DFT results

According to GGA-PBE, orthorhombic ordered Sn₀.₅Ge₀.₅S (Pmc2₁, no. 26) has a CBM effective mass of 0.33 m₀.

At the GGA-PBEsol level, orthorhombic Hf₂WNb₂N₅ (Immm, no. 71) shows a volume of 10.7 Å³ per atom.

At the LDA level, an ultrathin sheet of MgZnPI (+2% uniaxial strain in its plane, at right angles to a shortest lattice vector) (remark: doubtful) shows a conduction band minimum below the vacuum level of 2.49 eV.

According to GFN1-xTB (tight binding), tetragonal CoNiSi₄ (P4/nmm, no. 129) (+1.8% shear strain between [001] and [100]) has a strain energy per atom of 0.285 meV atom⁻¹ and a shear stress component of 0.505 GPa.

At the PBE+D3 level, γ-CuBr (F-43m) shows a volume of 22.5 Å³ per atom. Experiment gives it a volume of 23.03 Å³/atom (diffraction).

According to rev-vdW-DF2, tetragonal SrZrPd₄Ga₄ (P4mm, no. 99) (remark: doubtful: it includes the strain energy of another functional's geometry) has a heat of formation of -0.60 eV atom⁻¹.

At the PET-OMat-S (machine-learned potential) level, monoclinic ordered In₀.₂₅Al₀.₇₅P₀.₂₅As₀.₇₅ (Pm, no. 6) (-0.8% uniaxial strain along [001]) shows a volume of 24.1 Å³ per atom.

According to SevenNet-0 (machine-learned potential), tetragonal Sr₂MgWO₆ (I4/m, no. 87) (-2.4% biaxial strain in the (001) plane) has a volume of 12.6 Å³ per atom.